First-principles data

- VRhSb in F-43m, at 2.5 GPa: r2SCAN average volume per atom 18.1 Å^3/atom
- BrClH$_{2}$O$_{2}$Pb$_{2}$ in P3m1: r2SCAN+SOC average volume per atom 19.5 Å^3/atom
- Al$_{2}$C$_{3}$ in C2/m: r2SCAN average volume per atom 9.1 Å^3/atom
- CaPt$_{3}$SrZn in R3m: MACE-MPA-0 (machine-learned potential) average volume per atom 19.7 Å^3/atom
- AsB$_{4}$N$_{2}$P in P3m1, P = 6 GPa: TM average volume per atom 8.9 Å^3/atom
- Mo$_{3}$TaTi$_{2}$ in P3m1: r2SCAN average volume per atom 16.2 Å^3/atom
- Cd$_{2}$MgSe$_{5}$Zn$_{2}$ in Imm2: MACE-MPA-0+D3(BJ) (machine-learned potential) average volume per atom 25.8 Å^3/atom
- Mn$_{3}$SiV$_{2}$ in R-3m: r2SCAN+rVV10 (remark: doubtful) average volume per atom 12.5 Å^3/atom
- Pd$_{4}$W in R-3m: HSE06 average volume per atom 15.0 Å^3/atom
- Ba$_{2}$Br$_{2}$FH in P-4m2: PET-MAD-S 1.6+D3(BJ) (machine-learned potential) average volume per atom 25.0 Å^3/atom
- Be$_{4}$HgS$_{5}$ in I-4m2, -1% axial strain in the [110] direction: r2SCAN average volume per atom 16.3 Å^3/atom
- Nb$_{6}$TaZn in I4/mmm: SG4 average volume per atom 17.2 Å^3/atom
- Hf$_{2}$MnV$_{3}$ in R-3m: MS0 average volume per atom 15.3 Å^3/atom
- F$_{6}$NiSn in R-3, -2% axial strain in the [0001] direction: r2SCAN average volume per atom 12.9 Å^3/atom; vs lab value: unstrained F6NiSn (R-3): volume 13.18 Å³/atom (diffraction)
- Sn2S in P63/mmc: r2SCAN average volume per atom 24.4 Å^3/atom
- C$_{3}$Si$_{2}$Sn$_{3}$ in P3m1: PBEsol average volume per atom 16.5 Å^3/atom
- Al$_{2}$ScZn in F-43m: MS2 average volume per atom 17.1 Å^3/atom
- Sc2SSe2 in Immm, at 2 GPa: mBEEF average volume per atom 22.9 Å^3/atom
- GaHKP in P3m1: rMS-RPBEl average volume per atom 21.3 Å^3/atom
- clausthalite (PbSe): rVV10 average volume per atom 30.6 Å^3/atom; vs lab value: volume 28.67 Å³/atom (298 K, diffraction)
- Pt5Al in Cmmm: PET-OMAD-S (machine-learned potential) average volume per atom 14.7 Å^3/atom
- Ba2SrAs2 in P-3m1, -0.75% biaxial strain in the (0001) plane: LDA average volume per atom 33.6 Å^3/atom
- AgGaZr$_{4}$ in I422, -0.8% axial strain in the [100] direction: MACE-MPA-0 (machine-learned potential) average volume per atom 21.2 Å^3/atom
- Al$_{3}$N$_{2}$Sb in P3m1: vdW-DF3-opt2 average volume per atom 15.6 Å^3/atom
- BiCaIMg in R-3m: rVV10 average volume per atom 34.8 Å^3/atom
- Cs$_{3}$Li$_{2}$P$_{2}$Rb in Pm, -1.5% axial strain in the [100] direction: r2SCAN average volume per atom 34.5 Å^3/atom
- Se$_{2}$Ti in Pbcn, (001) in-plane biaxial strain of -0.8%: r2SCAN average volume per atom 21.8 Å^3/atom; vs lab value: unstrained Se2Ti (P-3m1): volume 21.60 Å³/atom (diffraction)
- Li$_{2}$S$_{4}$SiZn in Pmn2$_{1}$: PBEsol+D3 average volume per atom 18.7 Å^3/atom
- cubic perovskite BaMoO$_{3}$ in Pm-3m, -0.5% axial strain in the [001] direction: WC average volume per atom 12.9 Å^3/atom
- CoO$_{2}$Pt in R-3m, (0001) in-plane biaxial strain of -1.2%: SCAN average volume per atom 9.9 Å^3/atom
- Al4AsBi3 in R3m: SevenNet-l3i5 (machine-learned potential) average volume per atom 31.0 Å^3/atom
- CuRu$_{2}$W in P4/mmm: LDA average volume per atom 13.3 Å^3/atom